Within r2SCAN, Mn2OBr2 [Fddd, orthorhombic] is found to have a maximum on-site magnetic moment of 4.05 μB, a μ0M of 0.00 T and an energetic preference for ferromagnetism over the lowest-lying alternative ordering of -85.3 meV per magnetic atom. KLi2CrF6 [P4mm] was studied in r2SCAN+U, where its maximum on-site magnetic moment equals 2.33 μB, its μ0M equals 0.00 T and its energetic preference for ferromagnetism over the lowest-lying alternative ordering equals -28 meV per magnetic atom. GdZnAlTe4 [Pnma, orthorhombic] was studied in r2SCAN+rVV10 (remark: the magnetic order is undecided), where its maximum on-site magnetic moment equals 7.02 μB, its μ0M equals 0.00 T and its energetic preference for ferromagnetism over the lowest-lying alternative ordering equals 0.0 meV per magnetic atom. Within r2SCAN+rVV10, ZnCoS2 [P3m1, trigonal] is found to have a maximum on-site magnetic moment of 2.27 μB, a μ0M of 0.00 T and an energetic preference for ferromagnetism over the lowest-lying alternative ordering of -127 meV per magnetic atom. Fe2NiPd [P4/mmm, tetragonal] was studied in PBE, where its maximum on-site magnetic moment equals 2.84 μB, its μ0M equals 1.52 T, its abs(P(EF)) equals 53 % and its energetic preference for ferromagnetism over the lowest-lying alternative ordering equals 85 meV per magnetic atom. Li8CoO6 [P63cm, hexagonal] was studied in r2SCAN, where its maximum on-site magnetic moment equals 2.96 μB, its μ0M equals 0.42 T and its energetic preference for ferromagnetism over the lowest-lying alternative ordering equals 1 meV per magnetic atom. FeTaO4 [P2/c] was studied in r2SCAN+rVV10, where its maximum on-site magnetic moment equals 3.83 μB, its μ0M equals 0.00 T and its energetic preference for ferromagnetism over the lowest-lying alternative ordering equals -56 meV per magnetic atom. When FeTaO4 (P42/mnm) is measured, the ordered moment is 2.96 μB (for Fe, 77 K). LuFe4Hf3O12 [Pc, monoclinic] was studied in r2SCAN+U, where its maximum on-site magnetic moment equals 3.95 μB, its μ0M equals 0.00 T and its energetic preference for ferromagnetism over the lowest-lying alternative ordering equals -50 meV per magnetic atom. Within r2SCAN+U+rVV10, WSiI2Cl5 [P21/m, monoclinic] is found to have a maximum on-site magnetic moment of 1.88 μB, a μ0M of 0.00 T and an energetic preference for ferromagnetism over the lowest-lying alternative ordering of -164.8 meV per magnetic atom. Within PBE, Ca2NiWO6 [P21/c, monoclinic] is found to have a maximum on-site magnetic moment of 1.53 μB, a μ0M of 0.00 T and an energetic preference for ferromagnetism over the lowest-lying alternative ordering of -35 meV per magnetic atom. Measurements on it find an ordered moment of 1.94 μB (for Ni, at 10 K, by neutron diffraction, on a powder). Within r2SCAN+rVV10, CaMnSn [P4/nmm, tetragonal] is found to have a maximum on-site magnetic moment of 4.11 μB, a μ0M of 0.00 T and an energetic preference for ferromagnetism over the lowest-lying alternative ordering of -226 meV per magnetic atom. β-VTeO4 was studied in r2SCAN+U (remark: the magnetic order is undecided), where its maximum on-site magnetic moment equals 0.70 μB, its μ0M equals 0.14 T and its energetic preference for ferromagnetism over the lowest-lying alternative ordering equals 0.0 meV per magnetic atom.